Calculations on Al₄PAsSb₂ in I4̄2m with TASK yield a hole mass (harmonic mean over directions) of 0.298 m_e.
Calculations on strontium bismuth oxide (Sr₂Bi₂O₇) in C2/m (constrained to the Ba₂Bi₂O₇ lattice) with DFT (r2SCAN) yield an onset of strong absorption (10 per μm) of 1.899 eV, a reflectance at 589 nm of 19.58 %, a refractive index at 589 nm of 2.264, an extinction coefficient at 589 nm of 0.779, a refractive index at 193 nm of 1.778 and an extinction coefficient at 193 nm of 0.306.
With PBEsol+DMFT, we obtain for manganese sulfide (MnS₂) in P3̄m1 (+3.6% biaxial strain in (0001), no Poisson relaxation) a largest lasting moment of a d shell in the paramagnet of 2.983 μB and a largest instantaneous moment of a d shell of 3.244 μB.
With DFT (r2SCAN), we obtain for TiTa3C3Si in R3m a volume of 12.3 Å³ per atom.
With DFT (PBEsol), we obtain for RhCo4Ga5 in P4/mmm an elastic constant C13 of 166.2 GPa, an elastic constant C33 of 280.6 GPa, an elastic constant C44 of 114.1 GPa, a largest spin moment on one atom of 0.195 μB and a Poisson's ratio (Hill average) of 0.337.
With MS-PBEl, we obtain for YPt₂Al intermetallic in P6₃/mmc a formation energy of -1.22 eV per atom.
Experiment gives VPt2 (Immm) a formation enthalpy of -111.6 kJ/mol (direct synthesis calorimetry at 1473 K). Calculations on VPt₂ intermetallic in I4₁/amd with MACE-MPA-0 (machine-learned potential) yield a formation energy of -0.48 eV per atom.
Experiment gives CaCuO2 (P4/mmm) at ambient pressure a band gap of 1.5 eV. With vdW-DF2, we obtain for calcium copper oxide (CaCuO₂) in Cmmm (under 16 GPa pressure) a computed band gap of 0.00 eV.
With DFT-LDA, we obtain for lead tin titanium oxide (Pb₂SnTiO₆) in R3m (remark: doubtful: it includes the strain energy of another functional's geometry) an energy relative to the Fm-3m structure of -11.42 meV/atom.
With HSE06@PBE, we obtain for potassium mercury selenide (KHgSe) in C2/m a computed band gap of 1.26 eV.
When V3Ge (Pm-3n) is measured, the Debye temperature is 471 K (single crystal, 295 K, from elastic constants, ultrasonic pulse). With PET-OMAD-S (machine-learned potential), we obtain for vanadium germanide (V₃Ge) in Cmcm a shear modulus (Hill average) of 84.42 GPa, a Young's modulus (Hill average) of 218.9 GPa, a Poisson's ratio (Hill average) of 0.297, a longitudinal speed of sound in a polycrystal of 6.390 km/s, a transverse speed of sound in a polycrystal of 3.436 km/s and an elastic Debye temperature of 484.6 K.
With DFT (r2SCAN), we obtain for Hf₈NiPd intermetallic in P4/mmm (-2% strain applied along the [110] axis) a mean transverse strain of 0.786 %.
With DFT (r2SCAN), we obtain for U₂NBiSe₂ in P4̄m2 a density of states within about 0.2 eV of the Fermi level of 0.666 states/eV per atom, a spin polarisation near the Fermi level of 72.23 % and a largest spin moment on one atom of 2.652 μB.
With HSE06+D3, we obtain for tetragonal CHN in I4mm (under 0.5 GPa pressure) a computed smallest direct gap of 8.660 eV.
In experiments on unstrained Nb (bcc (A2), Im-3m), the density is 8.578 g/cm³ (293 K). With DFT (r2SCAN), we obtain for Nb in Im-3m (-3% uniaxial strain along [001]) a density of 8.609 g/cm³, a mean distance to the nearest neighbour of 2.856 Å, a shortest distance from Nb to its first shell of neighbours of 2.856 Å, a longest distance from Nb to its first shell of neighbours of 2.856 Å and a mean transverse strain of 1.189 %.
With TASK, we obtain for Al₄AsSb₃ in R3m an electron effective mass of 0.19 electron masses.
Calculations on Ir₇Sn intermetallic in Fm3̄m with WC (remark: doubtful: it includes the strain energy of another functional's geometry) yield a formation energy of 0.03 eV per atom.
Calculations on ZrTiVTe6 in Cm with MS-B86bl (remark: not the ground state) yield a density of states within about 0.2 eV of the Fermi level of 0.360 states/eV per atom, a spin polarisation near the Fermi level of 35.37 % and a largest spin moment on one atom of 1.734 μB.
With Stillinger-Weber (force field), we obtain for Cd₅ZnS₂Te₄ in P3m1 a bulk modulus of 49 GPa.
With DFT (PBEsol), we obtain for niobium chromium nitride (Nb₂CrN₃) in I4/mmm a density of states within about 0.2 eV of the Fermi level of 0.499 states/eV per atom, a spin polarisation near the Fermi level of 9.51 % and a largest spin moment on one atom of 2.478 μB.
Calculations on YbMnIn₅ intermetallic in P4/mmm with hybrid DFT (HSE06) (remark: doubtful) yield a spin polarisation near the Fermi level of 0.33 %.
With r2SCAN+D4, we obtain for C₁₄H₈ClNO₂ in P2₁2₁2₁ (under 4.5 GPa pressure) a computed band gap of 1.81 eV.
With rVV10, we obtain for C₅H₄N₂O₃S₂ in P1̄ (under 1.5 GPa pressure) a lowest optical phonon at the zone centre (negative if imaginary) of 71.70 cm⁻¹.
Calculations on PbGeSi4N8 in I-4 with hybrid DFT (HSE06) yield a lattice constant a of 6.667 Å, a lattice constant c of 6.826 Å, a density of 5.520 g/cm³, a mean distance to the nearest neighbour of 1.762 Å, a shortest distance from Ge to its first shell of neighbours of 1.896 Å and a longest distance from Ge to its first shell of neighbours of 1.896 Å.